Calculated properties

[PBEsol] BiFe₂LaO₆ [P4/mmm]: net spin moment = 0.56 μB/atom
[PBEsol] As₂BaGa₂ [P2₁/c]: cell length a = 7.446 Å, length of lattice vector b = 9.862 Å, cell length c = 7.623 Å, ρ_calc = 5.610 g/cm³, average nearest-neighbor distance ⟨dNN⟩ = 2.655 Å, β angle of the conventional unit cell = 115.5 degrees; vs lab value: a = 7.495 Å (single crystal, single-crystal X-ray diffraction, on the paper's own axes); As2BaGa2 (phase not stated): density 5.53 g/cm³ (200 K, calculated from X-ray cell)
[PBE] β-AlCo: cell volume per atom = 11.6 Å³/atom
[PBEsol] L10 NiFe [P4/mmm], started as P4/mmm: E_f = -0.05 eV atom⁻¹
[PET-OMat-S (machine-learned potential)] In2AlGaP3As [Cm]: min. optical phonon freq. at Γ (imag. as negative) = 48.66 cm-1
[PBEsol] ordered In₀.₅Sc₀.₅N [P3m1]: electron band mass = 0.20 m₀
[MS2] NiO, atomically thin sheet (remark: doubtful: the run may have ended in a false, metastable or unconverged electronic or spin state): work function Φ = 4.76 eV
[r²SCAN] Ga5Al3Te8 [P3m1]: hole conductivity effective mass (directional harmonic mean) = 0.266 m₀
[PBEsol] HfZrO4 [Cmmm], +3% biaxial strain in the (001) plane, other dimensions held (remark: without LO-TO splitting): highest-frequency Γ mode without LO–TO splitting = 714 cm-1
[MACE-MPA-0 (machine-learned potential)] ScInAlN3 [P3m1], +1.5% uniaxial strain along [11-20], other dimensions held: energy relative to the unstrained structure = 2.807 meV/atom, σ (uniaxial, tension positive) = 5.396 GPa
[PBE+D3(BJ)] AsHgIZn [P3m1], constrained to the CdZnAsI lattice: min. optical phonon freq. at Γ (imag. as negative) = 16.43 cm-1
[rev-vdW-DF2] W2MoReS8 [P-6m2]: average DOS within approximately ±0.4 eV of the Fermi level = 0.254 states/eV per atom
[PBE] Co₂NbNi [P4/mmm]: cell volume per atom = 12.6 Å³/atom
[PBEsol] ordered MgSn₀.₂₅Ge₀.₂₅Si₀.₅N₂ [P1]: cell length a = 5.159 Å, length of lattice vector b = 5.493 Å, cell length c = 6.604 Å, ρ_calc = 4.053 g/cm³, average nearest-neighbor distance ⟨dNN⟩ = 1.856 Å
[PBEsol] Ge₂N₄Si [Cc]: cell length a = 6.732 Å, length of lattice vector b = 9.453 Å, cell length c = 5.790 Å, ρ_calc = 5.075 g/cm³, average nearest-neighbor distance ⟨dNN⟩ = 1.783 Å, β angle of the conventional unit cell = 125.4 degrees
[TPSS] Ir₃LaSi₂ [P6/mmm], at 7.5 GPa: average DOS within approximately ±0.2 eV of the Fermi level = 0.236 states/eV per atom
[PBE+D3(BJ)] CsLuO₈S₂ [C2/m], +0.5% (100) biaxial strain: calculated smallest direct gap = 5.609 eV
[PET-OMAD-S (machine-learned potential)] AlCu [Pm3̄m], constrained to the TiCu lattice (remark: without LO-TO splitting): highest-frequency Γ mode without LO–TO splitting = 206 cm-1
[PBEsol+U] O₆Pb₂SnTi [R3m]: calculated energy band gap = 2.49 eV
[PBE] CaO₆PbTi₂ [P4mm], at 7.5 GPa: hole conductivity effective mass (directional harmonic mean) = 0.861 m₀
[PBEsol] MnP-type NiSi [Pnma], -2.4% biaxial strain in the (001) plane: average DOS within approximately ±0.2 eV of the Fermi level = 0.289 states/eV per atom, energy relative to the unstrained structure = 13.63 meV/atom, average in-plane stress (tensile positive) = -7.637 GPa
[revPBE] AgInPCl [P3m1]: E_f = -0.39 eV atom⁻¹
[PBE] Cu3Ag3Sn2 [P4mm] (remark: doubtful): average DOS within approximately ±0.2 eV of the Fermi level = 0.336 states/eV per atom
[PBE] HfCoNiSi2 [I-4m2], -1.5% biaxial strain in the (100) plane: net spin moment = 0.16 μB/atom
[PBE] ordered Hf₀.₅Ti₀.₅NiSn [Pmn2₁], +4.5% (100) biaxial strain: cell volume per atom = 19.4 Å³/atom
[PET-OMat-S (machine-learned potential)] Bi₂CrMnYb [P3m1] (remark: doubtful: it relaxed to a cell whose proportions differ from the given one's by over 8%): C44 = 12.29 GPa
[PET-OMat-S (machine-learned potential)] LiBiS2 [Amm2]: cell volume per atom = 22.8 Å³/atom
[PBE] Al₂O₆PbSn [P4/mmm] (remark: without LO-TO splitting): highest-frequency Γ mode without LO–TO splitting = 797 cm-1
[SCAN] B2AlSb3 [P3m1] (remark: doubtful: it includes the strain energy of another functional's geometry): E_f = 0.36 eV atom⁻¹
[PBEsol] ScVMo2 [P2/m], +3% biaxial strain in the (010) plane (remark: without LO-TO splitting): highest-frequency Γ mode without LO–TO splitting = 283 cm-1
[HSE06@PBE] ordered W₀.₇₅Mo₀.₂₅O₃ [I4mm], +1.6% [001] uniaxial strain: calculated energy band gap = 1.99 eV
[PBEsol] ordered CdGe₀.₅Si₀.₅O₃ [R3] (remark: doubtful): hole conductivity effective mass (directional harmonic mean) = 2.268 m₀